First-principles data

* BaCdBO3F in P-6: r²SCAN crystallographic density D_x 5.204 g/cc, average nearest-neighbor distance 1.824 Å, unit-cell parameter a 5.214 Å, cell parameter along the c axis 4.439 Å, average of the 5 shortest interatomic distances from the Cd site 2.213 Å
* YSc3S6 in Cm: r2SCAN+D3(BJ) crystallographic density D_x 3.095 g/cc, average nearest-neighbor distance 2.533 Å, unit-cell parameter a 19.10 Å, b 3.789 Å, cell parameter along the c axis 6.570 Å, β (conventional cell) 110.1 deg
* GaAl2BAs4 in Amm2: r²SCAN crystallographic density D_x 4.396 g/cc, average nearest-neighbor distance 2.280 Å, unit-cell parameter a 3.852 Å, b 7.722 Å, cell parameter along the c axis 11.03 Å, average distance from the As site to the atoms in its nearest-neighbour shell 2.335 Å
* CuGeAsTe in R3m: r²SCAN crystallographic density D_x 5.726 g/cc, average nearest-neighbor distance 2.439 Å, unit-cell parameter a 4.113 Å, cell parameter along the c axis 20.11 Å, average of the 4 shortest interatomic distances from the Ge site 2.574 Å
* Ta2Se in P4/nmm: r²SCAN crystallographic density D_x 12.50 g/cc, average nearest-neighbor distance 2.732 Å, unit-cell parameter a 3.375 Å, cell parameter along the c axis 10.29 Å, average of the 10 shortest interatomic distances from the Ta site 2.885 Å; vs measured: a = 3.375, c = 9.832 Å (diffraction)
* ZnNiP in F-43m: r²SCAN crystallographic density D_x 6.319 g/cc, average nearest-neighbor distance 2.365 Å, unit-cell parameter a 5.462 Å, average of the 4 shortest interatomic distances from the Zn site 2.365 Å
* Ga5N2As3 in I-4m2: r²SCAN crystallographic density D_x 5.728 g/cc, average nearest-neighbor distance 2.224 Å, unit-cell parameter a 3.713 Å, cell parameter along the c axis 25.30 Å, average of the 4 shortest interatomic distances from the N site 2.070 Å
* Ta2V3Fe in R-3m: r²SCAN crystallographic density D_x 11.03 g/cc, average nearest-neighbor distance 2.593 Å, unit-cell parameter a 4.990 Å, cell parameter along the c axis 11.95 Å, average of the 6 shortest interatomic distances from the Fe site 2.458 Å